CsBi4Te6 (space group C2/m), on the r2SCAN+rVV10 structure by HSE06 -> calculated band gap E_g 0.72 eV; vs measured: band gap = 0.1 eV (powder, 295 K, infrared diffuse reflectance)
α-Mg3Bi2 (space group P-3m1) by PBE0 -> elastic stiffness constant C33 76.6 GPa, elastic stiffness constant C44 13.2 GPa, elastic stiffness constant C66 16.8 GPa